{"formula": "HfZrGe2O8", "sg": "Cm", "case": "in the unit cell of HfZrTi2O8", "xc": "DFT (PBE)", "computed band gap [eV]": 2.55}
{"formula": "CoNi4Si10", "sg": "I4/m", "case": "external pressure of 2.5 GPa", "xc": "DFT-LDA", "density of states within about 0.4 eV of the Fermi level [states/eV per atom]": 0.222}
{"formula": "zinc-blende GaBi", "sg": "F-43m", "case": "+1% uniaxial strain along [110]", "xc": "PBEsol+SOC", "density of states within about 0.2 eV of the Fermi level [states/eV per atom]": 0.124, "energy relative to the unstrained cell [meV/atom]": 0.488, "uniaxial stress, positive in tension [GPa]": 0.503}
{"formula": "Mn2FeNi", "sg": "P4/mmm", "xc": "MEAM (force field)", "volume [Å³/atom]": 11.9}
{"formula": "Hf2ZrVO8", "sg": "Pmm2", "xc": "MACE-MPA-0 (machine-learned potential)", "remark": "without LO-TO splitting", "top optical phonon [cm-1]": 672}
{"formula": "Hf5C2N3", "sg": "I4/mmm", "case": "ε_[001] = +2.4%, uniaxial", "xc": "LAK", "computed band gap [eV]": 0.00}
{"formula": "BaTiO3", "sg": "C2221", "case": "+1% uniaxial strain along [001]", "xc": "rigid-ion Morse (force field)", "remark": "doubtful", "energy relative to the unstrained cell [meV/atom]": 1.155, "uniaxial stress, positive in tension [GPa]": 2.774}
{"formula": "Cd2SeTe", "sg": "P3m1", "xc": "DFT (PBE)", "elastic constant C44 [GPa]": 11.25, "Poisson's ratio (Hill average)": 0.345, "longitudinal speed of sound in a polycrystal [km/s]": 3.239, "transverse speed of sound in a polycrystal [km/s]": 1.575, "elastic Debye temperature [K]": 163.5}
{"formula": "SnWO5", "sg": "I4mm", "xc": "DFT (PBE)", "volume [Å³/atom]": 19.1}
{"formula": "FeI2", "case": "two-dimensional structure, biaxial in-plane strain ε = -2.4%", "xc": "RPBE", "net moment [μB/atom]": 1.33}
{"formula": "WMoN2", "sg": "Pmma", "case": "+2.4% biaxial (010) strain at constant perpendicular cell length", "xc": "DFT (PBE)", "remark": "doubtful: the k-mesh, or the interpolation on it, may be too coarse", "density of states within about 0.2 eV of the Fermi level [states/eV per atom]": 0.490}
{"formula": "CdZnO2", "sg": "R3m", "case": "+0.5% isotropic strain within the (11-20) plane", "xc": "DFT (PBE)", "remark": "without LO-TO splitting", "top optical phonon [cm-1]": 509}
{"formula": "CuSe", "sg": "F-43m", "lab value": "CuSe (P63/mmc): volume 19.31 Å³/atom (diffraction)", "xc": "PET-MAD-S 1.6 (machine-learned potential)", "volume [Å³/atom]": 20.0}
{"formula": "Cu2OSe", "sg": "P-4m2", "case": "+6.75% [100]/[001] shear strain", "xc": "DFT (PBEsol)", "computed band gap [eV]": 0.00}
{"formula": "In3GaS4", "case": "two-dimensional structure, biaxial in-plane strain ε = -0.5%", "xc": "DFT (PBEsol)", "remark": "doubtful", "electron affinity [eV]": 4.47}
{"formula": "AlGaZnO4", "sg": "R3m", "case": "ε_[11-20] = -1.5%, uniaxial", "xc": "DFT (PBE)", "remark": "doubtful", "hole mass (harmonic mean over directions) [m_e]": 1.216}
{"formula": "HfSSe", "sg": "P3m1", "case": "ε_[0001] = +4.5%, uniaxial", "xc": "optB88-vdW", "remark": "without LO-TO splitting", "top optical phonon [cm-1]": 292}
{"formula": "HfTaNiSi2", "sg": "I-4m2", "xc": "SevenNet-l3i5 (machine-learned potential)", "volume [Å³/atom]": 15.8}
{"formula": "In2NP", "sg": "P-3m1", "xc": "rev-vdW-DF2", "volume [Å³/atom]": 17.0}
{"formula": "Ga5P3As2", "sg": "R3m", "case": "ε_[1-100] = -4.5%, uniaxial", "xc": "PET-OMat-S (machine-learned potential)", "volume [Å³/atom]": 21.5}
{"formula": "rock-salt NiO", "lab value": "a = 4.168 Å (NaCl type, defective or distorted structure)", "xc": "DFT (PBE)", "remark": "not the ground state; doubtful", "lattice constant a [Å]": 4.213, "mean distance to the nearest neighbour [Å]": 2.106}
{"formula": "MgB2HfO6", "sg": "R-3", "xc": "DFT (PBEsol)", "remark": "without LO-TO splitting", "top optical phonon [cm-1]": 1226}
{"formula": "PbCdTe2", "sg": "Cm", "xc": "rev-vdW-DF2", "volume [Å³/atom]": 34.0}
{"formula": "Ga2AlSbAs2", "sg": "Cm", "case": "+1% isotropic strain within the (001) plane", "xc": "r2SCAN meta-GGA", "mean electron mass [m_e]": 0.07}